DFT results

r2SCANh gives LaRu4Sb12 (space group Im-3) a single-crystal elastic constant C33 of 221 GPa, a single-crystal elastic constant C44 of 47.4 GPa and a single-crystal elastic constant C66 of 47.4 GPa.
PBEsol gives stibnite (antimony trisulfide) a single-crystal elastic constant C33 of 58.2 GPa, a single-crystal elastic constant C44 of 31.8 GPa and a single-crystal elastic constant C66 of 8.6 GPa.
HSE06+D3 gives pentatitanium trisilicide (Ti₅Si₃) (space group P6₃/mcm, No. 193) a single-crystal elastic constant C33 of 353 GPa, a single-crystal elastic constant C44 of 125 GPa and a single-crystal elastic constant C66 of 112 GPa. As measured, Ti5Si3 (P63/mcm) has a C33 of 268 GPa (hexagonal Ti5Si3, 298 K), a C44 of 93 GPa (hexagonal Ti5Si3, 298 K) and a C66 of 89.3 GPa (single crystal, rectangular parallelepiped resonance).
OFR2 gives chalcopyrite copper gallium telluride a single-crystal elastic constant C33 of 81.0 GPa, a single-crystal elastic constant C44 of 36.8 GPa and a single-crystal elastic constant C66 of 37.3 GPa.
PBEsol gives magnetite (iron(II,III) oxide) a single-crystal elastic constant C33 of 249 GPa, a single-crystal elastic constant C44 of 61.4 GPa and a single-crystal elastic constant C66 of 61.4 GPa. In the lab, Fe3O4 (Fd-3m) shows a C44 of 97.1 GPa (magnetite, single crystal, 298 K).
rev-vdW-DF2 gives La3S4 (space group I-43d) a single-crystal elastic constant C33 of 130 GPa, a single-crystal elastic constant C44 of 33.9 GPa and a single-crystal elastic constant C66 of 33.9 GPa.
HSE06+D3 gives skutterudite CoAs3 (space group Im-3) a single-crystal elastic constant C33 of 308 GPa, a single-crystal elastic constant C44 of 99.0 GPa and a single-crystal elastic constant C66 of 99.0 GPa.
r2SCAN gives Ni₃₁Si₁₂ (space group P321, No. 150) a single-crystal elastic constant C33 of 333 GPa, a single-crystal elastic constant C44 of 65.8 GPa and a single-crystal elastic constant C66 of 78.8 GPa.
revPBE gives RbTi2(PO4)3 (space group R-3c) a single-crystal elastic constant C33 of 204 GPa, a single-crystal elastic constant C44 of 71.5 GPa and a single-crystal elastic constant C66 of 48.0 GPa.
r2SCAN0 predicts that BiMn2O5 (space group Pbam) has a single-crystal elastic constant C33 of 310 GPa, a single-crystal elastic constant C44 of 86.7 GPa and a single-crystal elastic constant C66 of 76.5 GPa.
PBEsol predicts that zincblende mercury selenide has a single-crystal elastic constant C33 of 61.4 GPa, a single-crystal elastic constant C44 of 22.3 GPa and a single-crystal elastic constant C66 of 22.3 GPa. In experiments on it, the C44 is 22.7 GPa (zinc blende, 292 K, ultrasound).
LAK gives BGO (bismuth germanate) a single-crystal elastic constant C33 of 122 GPa, a single-crystal elastic constant C44 of 40.7 GPa and a single-crystal elastic constant C66 of 40.7 GPa. When it is measured, the C44 is 43.6 GPa (single crystal, 298 K).
r2SCAN0 gives w-aluminum nitride a single-crystal elastic constant C33 of 400 GPa, a single-crystal elastic constant C44 of 130 GPa and a single-crystal elastic constant C66 of 141 GPa. Measurements on it find a C33 of 389 GPa, a C44 of 118 GPa and a C66 of 135 GPa (wurtzite, 300 K, obtained as (C11-C12)/2).
r2SCAN0 predicts that wurtzite BeO (space group P63mc) has a single-crystal elastic constant C33 of 526 GPa, a single-crystal elastic constant C44 of 156 GPa and a single-crystal elastic constant C66 of 176 GPa. In the lab, it shows a C33 of 494 GPa (bromellite), a C44 of 153 GPa (bromellite, 298 K) and a C66 of 167 GPa (from X-ray data).
revPBE gives rutile germanium dioxide (space group P4₂/mnm, No. 136) a single-crystal elastic constant C33 of 487 GPa, a single-crystal elastic constant C44 of 124 GPa and a single-crystal elastic constant C66 of 212 GPa. Experimentally, it has a C33 of 599.4 GPa (rutile structure, 298 K), a C44 of 161.5 GPa (single crystal, ultrasonics) and a C66 of 258.4 GPa (rutile structure, 298 K).
optB86b-vdW predicts that rocksalt calcium telluride has a single-crystal elastic constant C33 of 93.7 GPa, a single-crystal elastic constant C44 of 19.1 GPa and a single-crystal elastic constant C66 of 19.1 GPa.
HSE06 predicts that chalcopyrite zinc silicon phosphide (space group I-42d, No. 122) has a single-crystal elastic constant C33 of 144 GPa, a single-crystal elastic constant C44 of 74.7 GPa and a single-crystal elastic constant C66 of 71.8 GPa.
PBEsol+U gives rocksalt samarium monotelluride (4f in valence) a single-crystal elastic constant C33 of 97.7 GPa, a single-crystal elastic constant C44 of 15.7 GPa and a single-crystal elastic constant C66 of 15.7 GPa.
revTPSS predicts that zircon-type ZrSiO₄ has a single-crystal elastic constant C33 of 461 GPa, a single-crystal elastic constant C44 of 104 GPa and a single-crystal elastic constant C66 of 44.7 GPa. In the lab, ZrSiO4 (I41/amd) shows a C33 of 490.8 GPa (single crystal, 295 K, adiabatic), a C44 of 113.5 GPa (zircon, 293 K, resonant ultrasound spectroscopy) and a C66 of 48.92 GPa (zircon, 293 K, resonant ultrasound spectroscopy).
LDA predicts that Ti2AlN (space group P63/mmc) has a single-crystal elastic constant C33 of 312 GPa, a single-crystal elastic constant C44 of 139 GPa and a single-crystal elastic constant C66 of 132 GPa.
r2SCANh gives rutile iron(II) fluoride a single-crystal elastic constant C33 of 185 GPa, a single-crystal elastic constant C44 of 36.7 GPa and a single-crystal elastic constant C66 of 83.9 GPa. In the lab, it shows a C33 of 184 GPa (1.5 K).
AM05 gives BaB6 (space group Pm-3m) a single-crystal elastic constant C33 of 400 GPa, a single-crystal elastic constant C44 of 107 GPa and a single-crystal elastic constant C66 of 107 GPa.
LAK gives barium zinc fluoride (BaZnF₄) (space group Cmc2₁, No. 36) a single-crystal elastic constant C33 of 89.3 GPa, a single-crystal elastic constant C44 of 23.4 GPa and a single-crystal elastic constant C66 of 29.4 GPa.
PBE+D3 gives CsCl-type ammonium chloride (space group P-43m, No. 215) a single-crystal elastic constant C33 of 48.4 GPa, a single-crystal elastic constant C44 of 14.4 GPa and a single-crystal elastic constant C66 of 14.4 GPa.